DFT results

With DFT-PBEsol, we obtain for tetragonal SrAu2Si2 in #139 a formation enthalpy of -0.56 eV per atom.
Calculations on tetragonal Li2BaTiO4 in #121 (uniaxial strain ε = -0.75% along [001]) with DFT-r2SCAN yield a calculated band gap of 5.12 eV.
Calculations on trigonal SrLaCu2Sb2 in #164 with DFT-r2SCAN yield a room-temperature resistivity of 89.4 μΩ-cm.
Calculations on monoclinic CaAgO2 in #12 with DFT-PBEsol yield a cell volume per atom of 13.1 Å³ per atom.
With DFT-PBEsol, we obtain for orthorhombic BaZn2AlGe in #44 a polycrystalline longitudinal sound velocity of 4.414 km s⁻¹, a transverse wave speed c_T in a polycrystalline solid of 2.645 km s⁻¹ and a Θ_D (elastic) of 315.4 K.
With HSE12s, we obtain for orthorhombic Nb5In3 in #65 a calculated band gap of 0.00 eV.
Calculations on monoclinic Cu2ZnSiS2Se2 in #5 with DFT-r2SCAN yield a harmonic mean of the directional hole effective masses of 0.474 mₑ.
When VRh3 (Pm-3m) is measured, the volume is 13.66 Å³/atom (diffraction). Calculations on VRh3 in Pm-3m with SCAN yield a cell volume per atom of 13.3 Å³ per atom.
With MS1, we obtain for MgLa2 in Cmcm a near-Fermi-level density of states (DOS, window half-width ≈ 0.2 eV) of 1.110 states/eV per atom.
Calculations on SrBiAsO6 in P312 with DSH yield a calculated direct band gap of 4.958 eV.
With DFT-r2SCAN, we obtain for orthorhombic Ti2MnVPt4 in #65 a cell volume per atom of 15.0 Å³ per atom.
With r2SCAN+D4, we obtain for cubic lithium cesium sulfate in #216 a calculated direct band gap of 6.044 eV.
With DFT-PBEsol, we obtain for orthorhombic Rb2AuAs in #63 a calculated direct band gap of 0.904 eV.
Experiment gives SrZnO2 (Pnma) a band gap of 3.95 eV (nanostructure, optical absorption edge). Calculations on rhombohedral strontium zinc oxide in #166 (+2.4% (0001) biaxial strain) with DFT-HSE06 yield a calculated band gap of 3.75 eV.
With DFT-r2SCAN, we obtain for tetragonal tantalum tetratelluride in #124 (uniaxial strain ε = +0.8% along [001]) a ΔE vs. the undeformed cell of 0.601 meV atom⁻¹ and a uniaxial stress (tension positive) of 0.788 GPa.
With vdW-DF2, we obtain for rhombohedral Bi2Sn3P6 in #160 (lattice parameters set to Bi2Sn3As6 values) a near-Fermi-level density of states (DOS, window half-width ≈ 0.4 eV) of 0.303 states/eV per atom.
Calculations on Mg4Pt2GaSi in P-6m2 with PET-OMAD-S (machine-learned potential) yield a bulk modulus B of 95 GPa.
With DFT-PBEsol, we obtain for NaIrS2 in P-3m1 a cell volume per atom of 17.8 Å³ per atom.
With Hartree-Fock+SOC, we obtain for AgLiHgSiS4 in I-4 an elastic stiffness coefficient c33 of 56.75 GPa, an elastic stiffness coefficient c44 of 22.87 GPa, a ν (Hill average) of 0.298, a polycrystalline longitudinal sound velocity of 4.176 km s⁻¹, a transverse wave speed c_T in a polycrystalline solid of 2.241 km s⁻¹ and a Θ_D (elastic) of 259.9 K.
With PET-MAD-S 1.6+D3(BJ) (machine-learned potential), we obtain for Be4Te3Se in Amm2 (+1% biaxial strain in the (010) plane) a cell volume per atom of 22.0 Å³ per atom.
With HSE12, we obtain for tetragonal Ag2Pd3Zn in #123 (remark: doubtful: it relaxed to a cell whose proportions differ from the given one's by over 8%) a cell volume per atom of 15.6 Å³ per atom.
Calculations on YAgSe2 in C2/m with DFT (LDA) yield a cell volume per atom of 24.0 Å³ per atom.
In the lab, MgP4 (P21/c) at ambient pressure shows a volume of 19.46 Å³/atom (diffraction). Calculations on MgP4 in P21/c (at 5 GPa) with DFT-r2SCAN yield a cell volume per atom of 18.3 Å³ per atom.
With rVV10, we obtain for CaMgSbCl in R-3m (on the lattice of CaMgAsCl) a wavenumber of the lowest-lying optical phonon at the Brillouin zone centre (negative if imaginary) of 68.99 cm⁻¹.